DFT results

| crystal | symmetry | system | observed | functional | remark | result |
|---|---|---|---|---|---|---|
| KZnSb | P63/mmc | - | - | DFT-HSE06 | - | theoretical smallest valence-to-conduction band separation at the same k-point 1.42 eV |
| rhombohedral CaSn2P2 | No. 166 | - | - | r²SCAN+rVV10 | - | mass per unit volume 4.65 g/cm^3; signed distance to the hull of all other phases (positive above) -33 meV/atom; cohesive energy 3.86 eV per atom; electronic DOS g(EF) 0.08 per eV per atom |
| AlIn3As4 under +1.35% strain | - | - | - | VASP (HSE06, coarse mesh) | - | log10 of the direct electron Auger coefficient Cn -29.95 cm⁶/s; log10 of the direct hole-hole-electron Auger recombination coefficient -28.38 cm⁶/s; height of the lowest X or L valley 0.821 eV |
| clinoenstatite (magnesium metasilicate) | - | - | volume = 10.61 Å³/atom (diffraction) | DFT-r2SCAN | - | V/N 10 Å³/atom |
| trigonal Zr2CH | No. 156 | - | - | DFT-r2SCAN | - | formation energy -0.8 eV per atom |
| orthorhombic Cs2Ag2IBr3 | No. 38 | - | - | r²SCAN+rVV10 | - | formation energy -1.2 eV per atom |
| Ti5Sn3 | P63/mcm | (0001) surface | - | RPBE | - | adsorption energy of atomic hydrogen at the GGA-RPBE level -1.19 eV; adsorption energy of atomic oxygen at the GGA-RPBE level -3.17 eV; ΔE_H* − ΔE_O* (RPBE) 1.99 eV |
| SiO2: α-quartz with 1 O and 1 H added, in charge state +1, structure c574ab | - | - | - | Our DFT code (PBEsol) | - | energy relative to the starting structure 0.12 eV |
| rhombohedral BaCaCu3 | No. 166 | (0001) surface plane | - | DFT-r2SCAN | - | surface energy 0.3 J m-2 |
| Si: the Si(001) surface with 1 Cl and 2 H added, structure d3235d | - | - | - | Our DFT code (PBEsol) | - | energy relative to the starting structure -0.81 eV |
| tetragonal CaOsIrSi2 | No. 119 | - | - | DFT-r2SCAN | - | formation energy -0.8 eV per atom |
| ⅓ Cl + ⅓ H + ⅓ NH2 on the Si face of 3C-SiC(111) at +3% strain | - | - | - | Our DFT code (LDA) | - | grafting reaction energy -0.449 eV per site; ionisation potential 5.54 eV; electron affinity (EA) 4.41 eV |
| SrAuPb | F-43m | (110) surface | - | DFT-r2SCAN | - | WF 3.2 eV |
| silicon (dopant: boron, concentration: 10^19.23 atoms/cm³, growth temperature: 900 °C) | - | - | - | VASP (PBEsol with hybrid band edges) | - | base-10 logarithm of the hole concentration per cm³ 19.23; acceptor ionization energy EA 0.0274 eV; log₁₀ solid solubility (cm⁻³) 19.36; dopant chemical potential relative to saturation -0.0562 eV |
| tetragonal ThBi2 | No. 129 | (111) surface plane | - | DFT-PBE | - | WF 4.0 eV |
| orthorhombic Cs2Pt2Ge | No. 71 | - | - | DFT-PBE | - | net spin moment 0.0 Bohr magnetons per atom |
| hexagonal BaCaO2 | No. 186 | - | - | DFT-r2SCAN | - | formation energy -2.8 eV per atom |
| orthorhombic SrCa3O4 | No. 65 | - | - | DFT-r2SCAN | - | formation energy -3.1 eV per atom |
| Ba2Sr2Nb3O10 | I4/mmm | - | - | r²SCAN+rVV10 | - | mass per unit volume 6.18 g/cm^3; cohesive energy 6.52 eV per atom; electronic DOS g(EF) 0.23 per eV per atom |
| K2NiF4-type rubidium tetrafluorozincate | No. 139 | - | - | DFT-r2SCAN | - | average surface energy of the equilibrium crystal shape 0.27 J m-2; percentage area of the main crystallographic form in the equilibrium habit 56 %; flatness of the Wulff polyhedron 2.24; elongation of the equilibrium crystal habit 1; sphericity of the equilibrium crystal shape 0.78; formation energy ΔEf for a 5 nm crystallite -2.812 eV per atom |
| cubic Co(CN)3 | No. 225 | - | - | DFT-HSE06 | - | theoretical smallest valence-to-conduction band separation at the same k-point 5.28 eV |
| solid solution of 7 mol% ZnS in ZnSe, N-doped at a level of 10^16.89 cm⁻³, after growth at 1000 °C with anion share 0.31 | - | - | - | VASP (PBEsol) | in holes, at the solubility limit | log₁₀(doping limit/cm⁻³) 17.72 |
| Sc | Fm-3m | - | Sc (P63/mmc): cohesive energy = 3.93 eV per atom; Sc (alpha, hcp, P63/mmc): density = 2.992 g/cm³ (298 K, pycnometer) | DFT-PBE | - | mass per unit volume 3.03 g/cm^3; cohesive energy 4.07 eV per atom; electronic DOS g(EF) 2.02 per eV per atom |
| CdGaAlTe4 | I-4 | - | - | HSE06+D3 | - | theoretical bandgap energy 1.7 eV |
| tetragonal AcCuSi3 | No. 107 | - | - | DFT-r2SCAN | - | formation energy -0.4 eV per atom |
| tetragonal Hf2Ni | No. 140 | - | band gap = 0 eV (C16, a metal, no gap) | r²SCAN+rVV10 | - | theoretical bandgap energy 0.0 eV |
| cubic Y2PdZn | No. 225 | - | - | DFT-PBEsol | - | net spin moment 0.0 Bohr magnetons per atom |
| HfO2: the (−111) surface of monoclinic HfO2 with 2 F and 1 H added, structure 91c096 | - | - | - | DFT-r2SCAN | - | energy relative to the starting structure -2.13 eV |
| CeThN2 | R-3m | - | - | DFT-PBE | - | mass per unit volume 9.89 g/cm^3; signed distance to the hull of all other phases (positive above) -11 meV/atom; cohesive energy 6.82 eV per atom; electronic DOS g(EF) 0.86 per eV per atom |
| orthorhombic BaLa2C6 | No. 69 | (100) surface plane | - | r²SCAN+rVV10 | - | WF 2.3 eV |
| orthorhombic TiNb2SnH2 | No. 40 | (110) surface plane | - | r²SCAN+rVV10 | - | surface energy 1.9 J m-2 |
| cubic Y2NiRu | No. 221 | - | - | DFT-r2SCAN | - | net spin moment 0.0 Bohr magnetons per atom |